Calculated properties

In experiments on MgS (Fm-3m) at ambient pressure, the volume is 17.61 Å³/atom (diffraction). PBEsol predicts that MgS (P4_2/mnm) (P = 6 GPa) has a volume of 16.3 Å³/atom.
N12 gives ScY2P (R-3m) a volume of 26.2 Å³/atom.
rVV10 gives HfSSe (P3m1) (+2% biaxial strain in the (0001) plane) (remark: without LO-TO splitting) a highest zone-center phonon frequency of 296 cm-1.
PBEsol gives YCu3AgZn2 (Fmm2) a longitudinal speed of sound in a polycrystal of 4.470 km/s, a transverse speed of sound in a polycrystal of 2.150 km/s and an elastic Debye temperature of 291.6 K.
In experiments on Sn (Fd-3m) at ambient pressure, the volume is 34.19 Å³/atom (diffraction). PBEsol gives alpha-Sn (Fd-3m) (at 2 GPa) a volume of 33.3 Å³/atom.
PBEsol predicts that In2Ga3Ge (Pm) has a density of states within about 0.4 eV of the Fermi level of 0.403 states/eV per atom.
PBEsol predicts that Mg2ZnTe3 (P6_3/mcm) has a computed band gap of 0.84 eV.
PET-OMAD-S (machine-learned potential) gives Ta3C2 (R-3c) a bulk modulus of 272 GPa.